{"compound": "Cu2CdPbS3Te", "space_group": "Cm, No. 8", "method": "DFT-PBEsol", "remark": "without LO-TO splitting", "highest phonon wavenumber at q = 0 (without LO–TO splitting) [cm^-1]": 284}
{"compound": "AgTiSnS4", "space_group": "Imma, No. 74", "system": "+2% uniaxial strain along [001]", "method": "DFT (r2SCAN)", "electronic DOS in a window of about ±0.4 eV centered on the Fermi energy [states/eV per atom]": 0.304, "elastic strain energy [meV per atom]": 1.400, "uniaxial normal stress (compression negative) [GPa]": 1.095}
{"compound": "PbZnSeTe", "space_group": "Cc, No. 9", "method": "hybrid DFT (HSE06)", "calculated band gap Eg [eV]": 1.4}
{"compound": "Ir3Ni", "space_group": "R-3m", "method": "MACE-MPA-0 (machine-learned potential)", "G_VRH [GPa]": 169.7, "VRH-averaged elastic modulus E [GPa]": 436.9, "single-crystal elastic constant C11 [GPa]": 638.2, "single-crystal elastic constant C12 [GPa]": 251.9, "single-crystal elastic constant C13 [GPa]": 197.4, "single-crystal elastic constant C33 [GPa]": 536.2}
{"compound": "ZrTi4O10", "space_group": "P-3m1", "method": "HSE06+D3(BJ)", "calculated minimum direct band gap [eV]": 4.118, "experimental value": "Ti0.8Zr0.2O2 (I41/amd): band gap 3.29 eV (nanostructure, UV/vis spectroscopy)"}
{"compound": "Heusler MnNi2Sb", "space_group": "Fm-3m, No. 225", "system": "-1% uniaxial strain along [001]", "method": "DFT-PBEsol", "crystallographic density Dx [g/cc]": 9.176, "average nearest-neighbor distance ⟨dNN⟩ [Å]": 2.586, "shortest Sb nearest-neighbour distance [Å]": 2.586, "d_max from Sb to its first coordination shell [Å]": 2.586, "avg. transverse strain εT [%]": 0.517}
{"compound": "chalcopyrite CuInSe2", "space_group": "I-42d, No. 122", "system": "+5.4% shear strain between [001] and [100]", "method": "hybrid DFT (HSE06)", "calculated minimum direct band gap [eV]": 0.653, "experimental value": "unstrained CuInSe2 (I-42d): band gap 1.04 eV (298 K)"}
{"compound": "ordered In0.75Ga0.25Se", "space_group": "P3m1, No. 156", "method": "PET-OMat-S+D3(BJ) (machine-learned potential)", "ΔHf [eV atom⁻¹]": -0.5}
{"compound": "Sr2Ni4Si3", "space_group": "I-4m2", "method": "DFT (LDA)", "remark": "doubtful: it includes the strain energy of another functional's geometry", "ΔHf [eV atom⁻¹]": -0.4}
{"compound": "Ca6Cd2N", "space_group": "Fm-3m, No. 225", "system": "+0.5% biaxial strain in the (111) plane", "method": "r²SCAN+SOC", "electronic DOS in a window of about ±0.2 eV centered on the Fermi energy [states/eV per atom]": 0.714}
{"compound": "AgCu2Al", "space_group": "Pm", "method": "DFT (r2SCAN)", "length of lattice vector a [Å]": 4.543, "lattice constant b [Å]": 2.779, "c [Å]": 8.943, "crystallographic density Dx [g/cc]": 7.866, "average nearest-neighbor distance ⟨dNN⟩ [Å]": 2.582, "lattice parameter β (conventional cell) [degrees]": 101.6}
{"compound": "Sn4CSi3", "space_group": "Amm2", "system": "+1% biaxial strain in the (001) plane", "method": "DFT-PBEsol", "electronic DOS in a window of about ±0.2 eV centered on the Fermi energy [states/eV per atom]": 0.120, "elastic strain energy [meV per atom]": 1.480, "average in-plane normal stress (+ tensile, − compressive) [GPa]": 0.981}
{"compound": "C6N4", "space_group": "P-43m, No. 215", "method": "HSE06+D3(BJ)", "calculated band gap Eg [eV]": 5.4}
{"compound": "KCdGeO3F", "space_group": "P-6m2", "system": "on the lattice of KSrGeO3F", "method": "LAK", "calculated minimum direct band gap [eV]": 1.096}
{"compound": "Sc6ZnTe2", "space_group": "P-62m, No. 189", "method": "PET-OMat-S (machine-learned potential)", "ΔHf [eV atom⁻¹]": -0.6}
{"compound": "Ag2HgSiS3Te", "space_group": "Cm, No. 8", "system": "+2% biaxial strain in the (010) plane, other dimensions held", "method": "DFT-PBEsol", "remark": "doubtful: the gap is so narrow that the bands may be crossed or inverted", "calculated band gap Eg [eV]": 0.0}
{"compound": "CrTa4ZrB6", "space_group": "P2/m", "method": "HSE12s", "electronic DOS in a window of about ±0.4 eV centered on the Fermi energy [states/eV per atom]": 0.193}
{"compound": "Mn3Ni5", "space_group": "Cmmm, No. 65", "system": "+1% uniaxial strain along [010]", "method": "PET-OMat-S (machine-learned potential)", "average volume per atom [A^3/atom]": 12}
{"compound": "W4Mo3", "space_group": "I4/mmm, No. 139", "method": "DFT (r2SCAN)", "remark": "doubtful", "electronic DOS in a window of about ±0.2 eV centered on the Fermi energy [states/eV per atom]": 0.442}
{"compound": "Y3Co2Sn4", "space_group": "P-6, No. 174", "method": "PET-OMat-S (machine-learned potential)", "bulk modulus B0 [GPa]": 82}
{"compound": "Nb2TaSiGe5", "space_group": "C2, No. 5", "method": "DFT (r2SCAN)", "θD from elastic constants [K]": 487.0}
{"compound": "NaBaTiBiO6", "space_group": "F-43m, No. 216", "system": "-0.5% biaxial strain in the (001) plane", "method": "DFT-PBEsol", "remark": "doubtful", "electron effective mass m* [m_e]": 0.36}
{"compound": "Ag4Sn3Se8", "space_group": "R-3m, No. 166", "system": "-2.4% biaxial strain in the (11-20) plane", "method": "DFT (r2SCAN)", "electronic DOS in a window of about ±0.4 eV centered on the Fermi energy [states/eV per atom]": 0.260, "elastic strain energy [meV per atom]": 8.485, "average in-plane normal stress (+ tensile, − compressive) [GPa]": -2.252}
{"compound": "MgCdCu4P4", "space_group": "C2/m, No. 12", "method": "DFT (r2SCAN)", "electronic DOS in a window of about ±0.2 eV centered on the Fermi energy [states/eV per atom]": 0.466}